formula  space group  case  theory  remark  result  measured
Ir2BaAs2  I4/mmm  -  r2SCAN meta-GGA  -  density 10.38 g/cm³; mean distance to the nearest neighbour 2.653 Å; lattice constant a 4.068 Å; lattice constant c 12.99 Å; mean distance from the Ba site to its 16 nearest neighbours 3.630 Å  a = 4.052, c = 12.787 Å (polycrystal, 295 K, powder X-ray diffraction)
RuLiF6  P312  +2.4% biaxial strain in the (0001) plane, other dimensions held  DD-RSH-CAM  -  calculated band gap 7.88 eV  -
TlCs3F4  R3m  +2% biaxial strain in the (0001) plane, other dimensions held  HSE06 hybrid DFT  -  mean distance to the nearest neighbour 2.739 Å; shortest distance from Tl to its first shell of neighbours 2.432 Å; longest distance from Tl to its first shell of neighbours 2.432 Å  -
MoW3O8  Pmm2  -  r2SCAN+D3(BJ)  -  formation energy -2.06 eV/atom  -
L11 AgPd  -  -  HSE06 hybrid DFT  -  density of states within about 0.2 eV of the Fermi level 0.343 states/eV per atom; mean Fermi velocity 8.242 10⁵ m/s  -
cobalt monogermanide (CoGe)  P6/mmm  -  PBEsol+DMFT  -  largest lasting moment of a d shell in the paramagnet 0.097 μB; largest instantaneous moment of a d shell 1.371 μB; mass enhancement of the quasiparticles 1.276  -
Ti3ZrS8  R-3m  at 3 GPa  GFN1-xTB (tight binding)  -  volume 18.1 Å³/atom  -
BiGaO3  R3c  -  r2SCAN meta-GGA  -  lowest optical phonon at the zone centre (negative if imaginary) 81.47 cm⁻¹; mean lattice thermal conductivity at 300 K 4.211 W/(m K); lattice thermal conductivity across the c axis at 300 K 3.975 W/(m K); mean lattice thermal conductivity at 300 K with a single isotope of each element 4.213 W/(m K)  -
K2PdO3  C2/m  -  r2SCAN meta-GGA  -  volume 14.0 Å³/atom  -
RhNb3  Pm-3n  -  DFT (PBEsol)  -  Poisson's ratio (Hill average) 0.315; longitudinal speed of sound in a polycrystal 6.007 km/s; transverse speed of sound in a polycrystal 3.121 km/s; elastic Debye temperature 407.3 K  -
orthorhombic tin monosulfide  Pnma  -  DFT (PBEsol)  doubtful: it relaxed to a cell whose proportions differ from the given one's by over 8%  volume 23.5 Å³/atom  volume = 24.19 Å³/atom (diffraction)
AgW2  Fmmm  -  DFT (PBEsol)  -  density of states within about 0.2 eV of the Fermi level 0.694 states/eV per atom; mean Fermi velocity 5.184 10⁵ m/s  -
calcium oxide (CaO)  P6_3/mmc  +1.5% biaxial strain in the (0001) plane, other dimensions held  DFT (PBEsol)  -  lowest optical phonon at the zone centre (negative if imaginary) 171.4 cm⁻¹; mean electronic relative permittivity 3.924; long-wavelength refractive index (mean over directions) 1.981; birefringence (extraordinary less ordinary index) 0.034  unstrained CaO (Fm-3m): refractive index = 1.837 (at 600 nm); unstrained CaO (rocksalt, Fm-3m): electronic permittivity = 3.33
V4CoTiHf2Ge4  Amm2  at 10 GPa  PET-OMat-S (machine-learned potential)  -  lowest optical phonon at the zone centre (negative if imaginary) 65.66 cm⁻¹  -
B2 InRh  -  -0.8% biaxial strain in the (110) plane  r2SCAN meta-GGA  -  density 11.08 g/cm³; mean distance to the nearest neighbour 2.753 Å; shortest distance from Rh to its first shell of neighbours 2.753 Å; longest distance from Rh to its first shell of neighbours 2.782 Å; strain normal to the (110) plane 0.807 %  -
magnesium hexafluorostannate (MgSnF6)  R-3  -  HSE06 hybrid DFT  -  calculated band gap 7.70 eV  -